Computed values

* Si2CGe in Pmn21, (100) surface, 6.7 Å film: r2SCAN meta-GGA ionization energy 5.2 eV
* ordered Mg0.5Zn0.5Se, slab model of the (11-20) surface, ~8 Å thick: GGA-PBEsol ionization energy 6.1 eV
* BaCaNb2O6 in P4mm, Sr substituting for Ca, 1 in 4: GGA-PBEsol density of states within about 0.4 eV of the Fermi level 0.271 states/eV per atom
* trigonal Se in P3121, #152: HSE06 hybrid DFT calculated widest gap near the Fermi level 1.141 eV, calculated gap between filled and empty levels 1.141 eV; vs experiment: band gap = 1.79 eV (hexagonal (grey, metallic), 300 K)
* cubic SiC7 in P-43m, #215: GFN1-xTB (tight binding) volume 7 Å³ per atom
* YAlO3 in Imma: GGA-PBEsol volume 10 Å³ per atom; vs experiment: YAlO3 (P63/mmc): volume = 12.34 Å³/atom (diffraction)
* tetragonal RuNiSi4 in P4/mmm, #123, palladium incorporated on the ruthenium sublattice (Pd_Ru), 1 out of 4: GGA-PBE density of states within about 0.4 eV of the Fermi level 0.274 states/eV per atom
* S phase (MgCuAl2): PW91 density of states within about 0.4 eV of the Fermi level 0.255 states/eV per atom
* tetragonal BaPbO3, (100) facet, film 9.0 angstroms in thickness: PBE+D3 calculated band gap 0.3 eV
* orthorhombic PbMnO4 in Cmmm, #65, bismuth incorporated on the manganese sublattice (Bi_Mn), 1-in-4 doping, with -1.2% equibiaxial strain parallel to (001), a {001} plane of the underlying tetragonal lattice: PBE0 (remark: doubtful: the moment doesn't fit the electron count, so bands are partly filled on this k-mesh) calculated widest gap near the Fermi level 0.523 eV, calculated gap between filled and empty levels 0.000 eV, net spin moment of the cell 8.5 μB, largest spin moment on one atom 3.157 μB
* Pb2STe in R-3m, (11-20) surface, 4.4 Å film: DFT-LDA (remark: doubtful: it includes the strain energy of another functional's geometry) surface energy 0.4 J/m²
* orthorhombic TiSi in Cmmm, #65: PET-OMAD-S (machine-learned potential) volume 14 Å³ per atom